Within HSE, HfPt2Se5Te (Cm) is found to have a calculated band gap of 0.86 eV. Within revPBE0, monoclinic H2CdO2 (ε_biax = +1% in the (001) plane) is found to have a calculated band gap of 4.28 eV. In the lab, H2CdO2 (P-3m1) shows a band gap of 4.45 eV (nanostructure, 40 nm, optical absorption). Within GGA-PBEsol, AlBN2 (P3m1) (at p = 2.5 GPa) is found to have a calculated band gap of 4.03 eV. Within DD-RSH-CAM, chalcopyrite AgAlSe2 (I-42d) (uniaxial [100] strain of +2%, laterally clamped) is found to have a calculated band gap of 2.76 eV. When unstrained AgAlSe2 (I-42d) is measured, the band gap is 2.55 eV. Within r2SCAN+SOC, Mg2TiAl (P4/mmm) (lattice fixed to that of Mg2TiSn) is found to have a calculated band gap of 0.00 eV. Within LDA, antifluorite K2O is found to have a calculated band gap of 2.14 eV. Within HISS+SOC, Ba4Li3AgP4 (Imm2) is found to have a calculated band gap of 1.64 eV. Within r2SCAN+D3(BJ), TiTeSe2S2 (P-1) (lattice fixed to that of HfTeSe2S2) is found to have a calculated band gap of 0.27 eV. Within r2SCAN+SOC, Ir2Pt (Immm) is found to have a calculated band gap of 0.00 eV. PdPt2Sb2 (R-3m) was studied in GGA-PBEsol, where its calculated band gap equals 0.00 eV. Within HSE, Y3ZrTi2N6 (C2/m) is found to have a calculated band gap of 0.00 eV. Within r²SCAN, La3AlO (Pm-3m) (+3.38% shear deformation between [110] and [001]) is found to have a calculated band gap of 0.00 eV. Within GW (G0W0 from HSE06), SrAs2Se3S (P1) is found to have a calculated band gap of 2.29 eV. TlCl (Cmcm) was studied in LDA (VWN), where its calculated band gap equals 2.08 eV. Experimentally, TlCl (cubic, Pm-3m) has a band gap of 3.2 eV. HfVI6 (C2/m) (+1.5% (0001) biaxial strain, out-of-plane dimension fixed) was studied in HSE06+D3(BJ), where its calculated band gap equals 2.44 eV. Cd3Be2S4Te (R3m) was studied in HISS+SOC, where its calculated band gap equals 1.96 eV.